Formula & Symmetry & expt. & Functional & Remark & Result \\
\hline
Rb4Ag2BiSb & Amm2 & - & hybrid DFT (HSE06) & - & calculated direct band gap 1.67 eV; calculated electronic band gap E$_{g}$ with SOC included 1.35 eV; calculated minimum vertical band gap in the presence of SOC 1.50 eV \\
Mn$_{2}$Ru & Cmcm & - & DFT (r2SCAN) & - & electronic DOS at the Fermi energy 0.37 per eV per atom \\
ScMn$_{4}$Pd$_{15}$ & P4/mmm & - & DFT (r2SCAN) & - & scandium 3d occupation number per atom 1.7; centre of gravity of the occupied Sc 3d states with respect to the Fermi energy -2.67 eV; manganese 3d occupation number per atom 5.4; centre of gravity of the occupied Mn 3d states with respect to the Fermi energy -2.97 eV; palladium 4d occupation number per atom 9.4; centre of gravity of the occupied Pd 4d states with respect to the Fermi energy -2.70 eV \\
MgTiRhIn & P4mm & - & DFT (r2SCAN) & - & net magnetic moment μ 0.00 μB per atom \\
Co$_{2}$ZrGe$_{4}$O$_{12}$ & P4/nbm & - & hybrid DFT (HSE06) & - & largest magnitude of the magnetisation integrated over one Co-centred atomic sphere 2.63 μB \\
CoNi$_{7}$ & P$\bar{6}$m2 & - & DFT (r2SCAN) & - & magnetization 0.98 T; spin polarization at the Fermi level -81 % \\
LiBaPO4 & P63 & - & DFT (r2SCAN) & - & closest P–O contact distance 1.54 Å; closest Li–O contact distance 1.89 Å; closest Ba–O contact distance 2.77 Å \\
NiRh$_{2}$Se$_{2}$ & Ibam & - & DFT (r2SCAN) & - & interband part of Im ε(ω) at a photon energy of 0.5 eV 54; interband part of Im ε(ω) at a photon energy of 0.75 eV 57; interband part of Im ε(ω) at a photon energy of 1 eV 36; interband part of Im ε(ω) at a photon energy of 1.25 eV 36; interband part of Im ε(ω) at a photon energy of 1.5 eV 37; interband part of Im ε(ω) at a photon energy of 2 eV 27 \\
GaV$_{2}$O$_{6}$ & Cm & - & r2SCAN+U & - & density ρ 3.97 g/cm3 \\
Ba$_{3}$Pd$_{7}$Sn$_{2}$ & R$\bar{3}$m & - & DFT (r2SCAN) & - & intraband plasma frequency 3.18 eV; Fermi-surface rms average of v$_{F}$ 4.78 ×10⁵ m/s; ρλ 23.9 ×10⁻¹⁶ Ω m²; minimum plasma frequency 2.58 eV; maximum plasma frequency 4.13 eV; resistivity × MFP along the best axis 15.4 ×10⁻¹⁶ Ω m² \\
NaCuHfSe$_{2}$S & Cmcm & - & DFT (r2SCAN) & - & sodium electric field gradient (V$_{zz}$) 0.127 ×10²¹ V/m²; EFG asymmetry (Na) 0.47; magnitude of e²qQ/h at the Na site 0.320 MHz; highest NQR transition frequency for Na 0.166 MHz; copper electric field gradient (V$_{zz}$) 1.67 ×10²¹ V/m²; EFG asymmetry (Cu) 0.31 \\
MgNbVO$_{6}$ & P4$_{2}$nm & - & DFT (r2SCAN) & - & mean atoms-in-molecules (AIM) charge on Mg 1.77 e; mean atoms-in-molecules (AIM) charge on Nb 2.89 e; mean atoms-in-molecules (AIM) charge on V 2.42 e; mean atoms-in-molecules (AIM) charge on O -1.18 e \\
FrYbCuS$_{3}$ & Cmcm & - & r2SCAN+rVV10 & - & 5d-projected local density of states at the Fermi level per eV per ytterbium atom 0.051; 4f-projected local density of states at the Fermi level per eV per ytterbium atom 0.72; 3d-projected local density of states at the Fermi level per eV per copper atom 0.55; 3p-projected local density of states at the Fermi level per eV per sulfur atom 0.53 \\
Tl3Y2NpS6 & C2/m & - & r2SCAN+rVV10 shifted to the HSE06 gap & - & long-wavelength refractive index 2.58; optical dielectric constant 6.66; index of refraction n for 589 nm light 2.82; Δn (long-wavelength limit) 0.022; birefringence at 589 nm 0.127; direct absorption onset at α = 1 μm⁻¹ 2.44 eV \\
laitakarite (Bi$_{4}$Se$_{2}$S) & - & - & r2SCAN+rVV10 & - & intraband plasma frequency 1.12 eV; Fermi-surface rms average of v$_{F}$ 4.18 ×10⁵ m/s; ρλ 188 ×10⁻¹⁶ Ω m²; minimum plasma frequency 0.76 eV; maximum plasma frequency 1.26 eV; resistivity × MFP along the best axis 146 ×10⁻¹⁶ Ω m² \\
C$_{7}$H$_{9}$BrCuN & C2/c & volume 11.06 Å³/atom (298 K, diffraction) & r2SCAN+rVV10 & - & volume per atom 10.1 Å³ per atom \\
RbNaAlF6 & P312 & - & DFT (r2SCAN) & - & μ_F 0.16 μB \\
NbCo$_{2}$B$_{2}$ & I4/mmm & - & DFT (r2SCAN) & - & width of the hyperbolic region 0.00 eV; avg. Im ε$_{inter}$ for λ from 800 to 2500 nm 32 \\
C13H18F3NO4 & P21 & - & r2SCAN+rVV10 shifted to the HSE06 gap & - & long-wavelength refractive index 1.59; optical dielectric constant 2.54; index of refraction n for 589 nm light 1.61; Δn (long-wavelength limit) 0.053; birefringence at 589 nm 0.059; Abbe no. 50 \\
La$_{7}$In$_{3}$ & Immm & - & DFT (r2SCAN) & - & formation enthalpy -0.45 eV atom⁻¹ \\
LiCuNiF$_{6}$ & P4$_{2}$nm & - & hybrid DFT (HSE06) & - & calculated E$_{gap}$ 2.23 eV \\
HfRh$_{4}$Zn$_{2}$In & P4/mmm & - & DFT (r2SCAN) & - & interband part of Im ε(ω) at a photon energy of 3 eV 15; interband part of Im ε(ω) at a photon energy of 5 eV 9.2 \\
Np$_{3}$PN$_{6}$ & Cmc2$_{1}$ & - & r2SCAN shifted to the HSE06 gap & - & refractive index n$_{a}$ at 589 nm 2.66; RI at 589 nm (along b) 3.01; refractive index along the c axis at 589 nm 3.38 \\
CsSm$_{2}$Ag$_{3}$Te$_{5}$ & Cmcm & - & r2SCAN+rVV10 & 4f levels left out & formation energy relative to the convex hull 0.0 meV atom⁻¹; density ρ 6.71 g/cm3; formation enthalpy with spin-orbit coupling -1.055 eV atom⁻¹ \\